First-principles data

* AuLaZn3 (#107), at the lattice parameters of SrAuZn3: optB86b-vdW calculated band gap 0.0 eV
* CGaHfTa (#164): r²SCAN+SOC calculated band gap 0.0 eV
* Pt2S2Se4Ti (#156), (0001) plane strained biaxially by -1.5%, remaining dimensions unchanged: r²SCAN+D3(BJ) calculated band gap 0.0 eV
* CuGaSeTe (I212121): evGW0@r²SCAN calculated band gap 1.0 eV [measured: CuGaSeTe (I-42d): band gap = 1.5 eV (film, optical transmittance and reflectance)]